First-principles data

CsLaV2O7 [P4/mmm] / PBE+U / atomic volume: 14.3 Å³/atom
rock-salt tantalum monocarbide [Fm-3m] / r2SCAN (remark: without LO-TO splitting) / highest optical phonon frequency at Γ: 524 cm⁻¹
Ge2SbGaTe5 [P3m1], +1.5% (0001) biaxial strain / LDA (remark: doubtful) / density of states N(E) averaged over approximately EF ± 0.2 eV: 0.223 states/eV per atom
Ti4In2BO [P-3m1] / AM05 (remark: doubtful: it includes the strain energy of another functional's geometry) / formation enthalpy: -0.93 eV atom⁻¹
CaPbHfTiO6 [Pm], at a pressure of 6 GPa / r2SCAN (remark: doubtful: the cells may differ in a second way, such as a distortion that only some of them made, so their differences needn't come from the stated change) / CBM effective mass: 1.04 mₑ
Sc2CN [R-3m] / PBE (remark: without LO-TO splitting) / highest optical phonon frequency at Γ: 604 cm⁻¹
RuCo3NiSi10 [Cm], at a pressure of 4 GPa / vdW-DF-cx (remark: doubtful: the cells may differ in a second way, such as a distortion that only some of them made, so their differences needn't come from the stated change) / density of states N(E) averaged over approximately EF ± 0.4 eV: 0.286 states/eV per atom
Rb2NaAgTi2O6 [C2] / PET-OMAD-S (machine-learned potential) / atomic volume: 15.0 Å³/atom
Ge2S3Se [P3m1], lattice parameters set to Ti2S3Se values / r2SCAN / density of states N(E) averaged over approximately EF ± 0.2 eV: 0.134 states/eV per atom
ZnSiN2 (zinc silicon nitride) [R3m] / PBEsol+D3(BJ) / harmonic mean of the directional hole effective masses: 0.581 mₑ
Au3Cu5In8 [P-3m1] / SevenNet-0 (machine-learned potential) / elastic tensor component C44: 19.57 GPa / polycrystalline Poisson's ratio ν (Hill average): 0.400 / polycrystalline longitudinal sound velocity: 3.091 km/s / polycrystalline transverse sound velocity: 1.261 km/s / Debye temperature from elastic constants: 155.0 K
TiSiO4 (titanium orthosilicate) [Cmmm] / PBE (remark: without LO-TO splitting) / highest optical phonon frequency at Γ: 827 cm⁻¹
RuNiGe4 [R-3m] / PBEsol / atomic volume: 16.0 Å³/atom
GeO2 [C2221] / PBEsol (remark: without LO-TO splitting) / highest optical phonon frequency at Γ: 1031 cm⁻¹ [measured: GeO2 (rutile, P42/mnm): highest zone-centre phonon = 870 cm⁻¹ (single crystal, nonpolarized backscattering Raman)]
RbCuScN2 [P-4m2], uniaxial [100] strain of +3% / r2SCAN / net spin moment: 0.18 μ_B/atom
trigonal tellurium [P3121], uniaxial [1-100] strain of -1.5% / PBEsol+D4 / atomic volume: 30.6 Å³/atom [measured: unstrained Te (P3121): volume = 33.94 Å³/atom (diffraction)]